Computed values

Q: What does r2SCAN+rVV10 give for Ag replacing Pd in F8 La1 Pd2 (space group C2/m) (1 out of 6)?
A: The substitution energy is 0.9 eV.

Task: estimate the TM result for a (110) slab of Al1 As1 Ga1 N1 (space group P2221) (10.7 Å slab) (remark: doubtful: the gap is so narrow that the bands may be crossed or inverted).
Answer: computed smallest direct gap 0.374 eV

Q: What does HSE06 give for a (110) slab of Au5 Cu1 Sn4 (space group I4) (17.8 Å slab) (remark: doubtful: it includes the strain energy of another functional's geometry)?
A: The surface energy is 0.5 J/m2.

Q: What does PET-OMat-S (machine-learned potential) give for P replacing Si in C3 Ge1 Si1 (space group R-3m) (1 out of 8)?
A: The substitution energy is 0.8 eV.

Task: estimate the HSE06 result for the (100) surface of CrPd8 (space group I4/mmm) (8.2 Å film) (remark: not the ground state).
Answer: density of states within about 0.2 eV of the Fermi level 0.512 states/eV per atom, spin polarisation near the Fermi level 48.23 % and largest spin moment on one atom 3.560 μB

Q: What does PBEsol give for neutral antisite Rh on the Ti sublattice in ordered Hf0.5Ti0.5Rh3 (space group P4/mmm) (32-atom supercell)?
A: The density of states within about 0.4 eV of the Fermi level is 0.891 states/eV per atom.

Q: What does r2SCAN+rVV10 give for As replacing Se in Ag2 Cd1 S3 Se1 Si1 (space group Cm) (1 out of 4) (remark: doubtful: it includes the strain energy of another functional's geometry)?
A: The substitution energy is 1.5 eV.

Task: estimate the N12 result for a (11-20) slab of Fe1 Mn1 (space group P-6m2) (8.5 Å slab) (remark: doubtful).
Answer: work function 3.7 eV

Q: What does PET-OMat-S (machine-learned potential) give for Co3 Ni5 Ru2 (space group P3m1)?
A: The bulk modulus is 213 GPa.

Q: What does PET-OMAD-S (machine-learned potential) give for a neutral Zr vacancy defect in B1 I12 Zr6 (space group R-3) (38-atom supercell, elemental reference states)?
A: The defect formation energy is 3.0 eV.

Task: estimate the PBEsol result for K2Na2HgAs2 (space group R-3m).
Answer: bulk modulus 18 GPa

Q: What does HSE06 give for zircon LuVO4?
A: The computed widest gap near the Fermi level is 4.479 eV and the computed gap between filled and empty levels is 4.479 eV.
In experiments on it, the band gap is 3.8 eV (single crystal).

Task: estimate the r2SCAN+SOC result for eta2-AlCu (space group C2/m).
Answer: density of states within about 0.4 eV of the Fermi level 0.196 states/eV per atom

Q: What does PET-OMat-S (machine-learned potential) give for Co2 Ni1 Pd1 (space group P-6m2)?
A: The energy of formation is 0.1 eV/atom.

Q: What does HSE06 give for La2 S2 Te1 (space group Fddd)?
A: The energy of formation is -2.2 eV/atom.

Task: estimate the rVV10 result for a 2D slab of Br6 Cu1 Ru1 (space group C2/m) (2 ML).
Answer: cleavage energy 0.4 J/m2

Task: estimate the v2-sregTM result for the (110) surface of TiNbMoAl (space group P4mm) (4.6 Å film).
Answer: work function 4.8 eV

Task: estimate the SevenNet-0 (machine-learned potential) result for Sr2Pb2Sb2O (space group I4mm).
Answer: highest zone-centre vibration of the computed cell 259.8 cm⁻¹

Task: estimate the HSE06 result for Mn1 P1 Pt5 (space group P4/mmm).
Answer: density of states within about 0.4 eV of the Fermi level 0.331 states/eV per atom, spin polarisation near the Fermi level 12.03 % and largest spin moment on one atom 4.425 μB
When it is measured, the ordered moment is 3.051 μB (for Mn, 9 K, powder neutron diffraction).

Task: estimate the r2SCAN+D3(BJ)-ATM result for a (001) slab of Nb1 Sn2 (space group I4/mmm) (9.3 Å slab).
Answer: surface energy 1.2 J/m2

Q: What does LDA give for a film, in (010) orientation, of Mg1 Ni5 (thickness ~11 Å, Au replacing the outermost Ni atoms)?
A: The work function is 5.5 eV.

Task: estimate the r2SCAN result for rock salt TmS.
Answer: mean Fermi velocity 0.750 10⁵ m/s, spin polarisation near the Fermi level -92.93 % and largest spin moment on one atom 1.253 μB
Experiment gives TmS (Fm-3m) an ordered moment of 4 μB (powder, for Tm, 1.7 K, neutron diffraction).

Task: estimate the HISS+SOC result for Cd1 Se4 Te1 Zn4 (space group R3m).
Answer: computed band gap 0.6 eV

Task: estimate the r2SCAN result for Ge replacing Ga in Ga2 S1 Se2 (space group I41md) (1 out of 12).
Answer: lattice constant a 7.042 Å, lattice constant c 11.23 Å, mean distance from the doped site to its 4 nearest neighbours 2.500 Å and change in volume per atom 0.594 %

Q: What does PBEsol give for Pd replacing Ge in A15 V3Ge (1 out of 8)?
A: The density of states within about 0.4 eV of the Fermi level is 1.176 states/eV per atom.

Task: estimate the HSE06 result for SrLaBiZrO6 (space group R3).
Answer: energy of mixing from SrBi2ZrO6 and SrLa2ZrO6 in the R3 structure -10.06 meV/atom

Q: What does BEEF-vdW give for Au2 Pd1 Sn4 (space group C2/m)?
A: The density of states within about 0.2 eV of the Fermi level is 0.347 states/eV per atom.

Q: What does HSE06 give for Sn replacing Ga in Ag1 Cu2 Ga1 S4 (space group I-42m) (1 out of 4)?
A: The substitution energy is 0.1 eV.

Task: estimate the r2SCAN+D3(BJ) result for a 2D slab of S2 Se2 V1 Zr1 (space group P2/m) (1-layer slab).
Answer: energy of formation -1.2 eV/atom

Task: estimate the optB88-vdW result for the (010) surface of TiHf2NbO8 (space group Cmmm) (10.2 Å film).
Answer: density of states within about 0.2 eV of the Fermi level 0.278 states/eV per atom, spin polarisation near the Fermi level 40.73 % and largest spin moment on one atom 0.570 μB

Task: estimate the TM result for the (110) surface of MgScCu2 (space group Fm-3m) (8.9 Å film).
Answer: computed band gap 0.0 eV

Task: estimate the MACE-MPA-0 (machine-learned potential) result for a (110) slab of Cu2 Y3 Zn4 (space group C2/m) (7.9 Å slab).
Answer: surface energy 1.1 J/m2